Computed values

Within DFT-PBEsol, vanadium iridium nickel silicide (V₂IrNiSi₂) (R3m, No. 160) is found to have a theoretical density of 7.747 g/cm³, a mean NN distance of 2.389 Å, a lattice constant a of 3.932 Å, a unit-cell parameter c of 19.64 Å and a mean Ir-site bond distance (CN = 8) of 2.455 Å. Within DFT-r2SCAN, Mg2ZnHgSTe3 (Pmm2) (+0.5% biaxial strain in the (001) plane) is found to have a reciprocal of the direction-averaged inverse hole effective mass of 0.554 m₀, a strain energy of 0.224 meV atom⁻¹ and an average in-plane stress (σxx + σyy)/2 (tensile > 0) of 0.240 GPa. Within DFT-PBEsol, SnGeSb4Se8 (Cm) (-3% biaxial strain in the (010) plane) is found to have a volume per atom of 25.4 Å³/atom. Within MACE-MPA-0 (machine-learned potential), La2O2Te (I4/mmm) is found to have a volume per atom of 22.2 Å³/atom. Experiment gives it a volume of 22.13 Å³/atom (diffraction). Al₄As₃Sb (Pmm2, No. 25) (-2.4% (100) biaxial strain) was studied in GFN1-xTB (tight binding), where its strain energy equals 9.226 meV atom⁻¹ and its average in-plane stress (σxx + σyy)/2 (tensile > 0) equals -2.696 GPa. Within r²SCAN+rVV10, NaAgSe (P4/nmm) is found to have a bulk modulus K of 43 GPa. the Co-Fe compound CoFe₂ (Fmmm, No. 69) (-3% (001) biaxial strain, out-of-plane dimension fixed) was studied in MACE-MPA-0 (machine-learned potential), where its strain energy equals 35.07 meV atom⁻¹ and its average in-plane stress (σxx + σyy)/2 (tensile > 0) equals -16.82 GPa. Within DFT-r2SCAN, potassium tantalum bismuth oxide (K₂TaBiO₆) (Fm3̄m, No. 225) (remark: doubtful) is found to have a reciprocal of the direction-averaged inverse hole effective mass of 1.425 m₀. Within DFT-PBEsol, indium aluminum antimonide (InAlSb₂) (P3m1, No. 156) (applied [112̄0]–[0001] shear of +5.4%) is found to have a mean NN distance of 2.705 Å, a minimum distance from Al to its nearest neighbors of 2.676 Å and a maximum first-shell bond length around aluminum of 2.725 Å. vanadium aluminum gallium oxide (V₂AlGaO₆) (R3, No. 146) was studied in PW91 (remark: doubtful: it includes the strain energy of another functional's geometry), where its formation enthalpy equals -2.41 eV/atom. Within DFT-PBE, GeS (R3m, No. 160) is found to have a volume per atom of 21.1 Å³/atom. Experiment gives GeS (Pnma) a volume of 20.48 Å³/atom (diffraction). Within MACE-MPA-0 (machine-learned potential), rubidium lanthanum tin oxide (RbLaSn₂O₆) (I4̄2m, No. 121) is found to have a volume per atom of 13.9 Å³/atom. Within DFT-PBE, CrTiCN (Cm, No. 8) (pressurized to 4.5 GPa) is found to have a net spin moment of 0.00 Bohr magnetons per atom. trigonal Te (P3₁21, No. 152) (applied [11̄00]–[0001] shear of +1.5%) was studied in optB88-vdW (remark: without LO-TO splitting), where its ω_max(Γ) equals 115 cm-1. Experiment gives unstrained Te (P3221) a highest zone-centre phonon of 142 cm⁻¹ (Raman). Within PET-MAD-S 1.6 (machine-learned potential), yttrium boride (YB₆) (Pm3̄m, No. 221) is found to have a G_VRH of 95.30 GPa, a Young's modulus (Voigt–Reuss–Hill average) of 239.4 GPa, a second-order elastic constant C11 of 441.6 GPa, a second-order elastic constant C12 of 24.71 GPa, a second-order elastic constant C44 of 52.94 GPa and a polycrystalline Poisson's ratio ν (Hill average) of 0.256. When it is measured, the Young's modulus is 383 GPa. TiMo3CN3 (P3m1) was studied in DFT-r2SCAN, where its DOS near EF (about ±0.2 eV) equals 0.307 states/eV per atom. Tl2MnVF7 (Imma) was studied in PBE+U, where its formation enthalpy equals -2.76 eV/atom. Within DFT-PBE, strontium tungsten oxide (Sr₂WO₅) (Pnma, No. 62) (+1% (001) biaxial strain) is found to have a volume per atom of 14.3 Å³/atom. Within r²SCANh, ideal beta-cristobalite GeO2 (Fd-3m) is found to have a calculated E_gap of 4.20 eV. Measurements on GeO2 (rutile, P42/mnm) find a band gap of 4.68 eV (10 K, optical absorption). tetragonal HfO₂ was studied in SCAN, where its energy difference ΔE with respect to the fluorite structure equals -44.03 meV atom⁻¹. strontium iron bismuth oxide (Sr₂FeBiO₆) (Fm3̄m, No. 225) was studied in LAK (remark: not the ground state), where its maximum spin magnetic moment on a single atom equals 4.130 μB. Within DFT-PBEsol, zirconium tungsten oxide (ZrWO₅) (I4mm, No. 107) is found to have a me* of 0.43 m₀. Within RPBE, LiAsO₃ (R3̄c, No. 167) (+1% (0001) biaxial strain) (remark: doubtful) is found to have a reciprocal of the direction-averaged inverse hole effective mass of 1.622 m₀. yttrium tantalum oxide (YTaO₄) (P4̄m2, No. 115) was studied in GW (G0W0 from PBE), where its calculated lowest direct band-gap energy E_dir equals 4.227 eV. In the lab, YTaO4 (C2/c) shows an optical gap of 5.0 eV (single crystal, absorption edge from Tauc plots of polarized transmittance). Within WC, YGaN2 (R-3m) is found to have a me* of 0.41 m₀. ZnSiO₃ (Pbcm, No. 57) was studied in DFT-PBEsol, where its formation enthalpy equals -2.28 eV/atom. Measurements on ZnSiO3 (phase not stated) find a formation enthalpy of -1263 kJ/mol (298 K). Within rev-vdW-DF2, W₄Se₃Te₅ (P3m1, No. 156) (+1.6% (0001) biaxial strain) is found to have a reciprocal of the direction-averaged inverse hole effective mass of 1.219 m₀, a strain energy of 6.316 meV atom⁻¹ and an average in-plane stress (σxx + σyy)/2 (tensile > 0) of 2.674 GPa. Ga₆AlP₃As₄ (R3m, No. 160) (+3% strain applied along the [112̄0] axis) was studied in GFN1-xTB (tight binding), where its volume per atom equals 23.3 Å³/atom. the Fe-Co-Pd compound Fe₄Co₃Pd (Im3̄m, No. 229) was studied in SevenNet-l3i5 (machine-learned potential) (remark: without LO-TO splitting), where its ω_max(Γ) equals 238 cm-1. monoclinic InSe (C2/m, No. 12) (pressurized to 1.5 GPa) was studied in PBEsol+D3 (remark: doubtful), where its lowest ω_opt(Γ) (< 0 if imaginary) equals 22.64 cm-1. A sheet of WMoS₂Te₂ was studied in DFT-PBEsol (remark: doubtful), where its ionization potential (IP) equals 4.46 eV. Within DFT-PBE, cadmium magnesium molybdenum oxide (Cd₂MgMoO₆) (I4/m, No. 87) is found to have a lowest ω_opt(Γ) (< 0 if imaginary) of -154.3 cm-1, an orientationally averaged electronic relative permittivity εr,∞ of 6.706 and a long-wavelength index of refraction (isotropic average) of 2.590.